First-principles data

crystal; space group; case; functional; remark; highest-frequency Γ mode without LO–TO splitting [1/cm]; experimental value
InYB2N4; Pmm2; -; PET-OMAD-S (machine-learned potential); without LO-TO splitting; 1118; -
NbAs; I41md; -; DFT (PBE); without LO-TO splitting; 258; highest zone-centre phonon 268 cm⁻¹ (at room temperature, by Raman spectroscopy, on a single crystal)
CoCu2; I4/mmm; -; DFT (PBEsol); without LO-TO splitting; 254; -
gallium nitride; -; biaxial ε∥ = +0.75%, (0001) plane; vdW-DF2; without LO-TO splitting; 609; unstrained GaN (P63mc): highest zone-centre phonon 692 cm⁻¹ (300 K, inelastic x-ray scattering)
GeSi2; Imm2; biaxial ε∥ = -0.8%, (001) plane; Tersoff (force field); without LO-TO splitting; 520; -
NiSi2; Fm-3m; -; DFT-LDA; without LO-TO splitting; 335; -
OsSeTe; Pmn21; -; PET-MAD-S 1.6 (machine-learned potential); without LO-TO splitting; 255; -
CuPt-ordered InGaP2; R3m; under 3 GPa pressure; DFT (PBEsol); without LO-TO splitting; 370; InGaP2 (alloy, F-43m) at ambient pressure: highest zone-centre phonon 372 cm⁻¹ (infrared transmission)
AlCu; P-6m2; +0.8% biaxial strain in the (0001) plane; vdW-DF2; without LO-TO splitting; 277; -
indium monotelluride; C2/m; biaxial ε∥ = -3%, (001) plane; PBE+D3(BJ); without LO-TO splitting; 195; -
Li2BiNbO6; R-3; -; SevenNet-0 (machine-learned potential); without LO-TO splitting; 695; -
lead(II) iodide; -; freestanding sheet; DFT (PBE); without LO-TO splitting; 118; -
Ga5InN6; R3; -; r2SCAN meta-GGA; without LO-TO splitting; 695; -
In6GaAlN8; Pm; -; SevenNet-l3i5+D3(BJ) (machine-learned potential); without LO-TO splitting; 695; -
wurtzite lithium chloride; -; [0001], [11-20] shear strain component = +3%; PET-MAD-S 1.6 (machine-learned potential); without LO-TO splitting; 372; LiCl (Fm-3m): highest zone-centre phonon 201 cm⁻¹ (film, far-infrared transmission)
La2TiRuO6; P4/mmm; -; PET-OMat-S (machine-learned potential); without LO-TO splitting; 754; -
3R-molybdenum disulphide; R3m; biaxial ε∥ = -0.75%, (0001) plane; DFT-LDA; without LO-TO splitting; 473; unstrained MoS2 (P63/mmc): highest zone-centre phonon 470 cm⁻¹ (300 K, infrared reflectivity)
InNbCS; R3m; -; PET-OMat-S (machine-learned potential); without LO-TO splitting; 447; -
Pb2Bi; P6/mmm; -; r2SCAN meta-GGA; without LO-TO splitting; 74; -
ScTaO4; Cmmm; -; SevenNet-0 (machine-learned potential); without LO-TO splitting; 764; -
strontium hydride iodide; P4/nmm; -; PBE+D3(BJ); without LO-TO splitting; 883; -
Cs2LiYF6; Fm-3m; -; DFT-LDA; without LO-TO splitting; 467; -
In2GeSiO7; Cm; -; SevenNet-l3i5 (machine-learned potential); without LO-TO splitting; 1030; -
Zr4CN; P2/c; -; SevenNet-0 (machine-learned potential); without LO-TO splitting; 579; -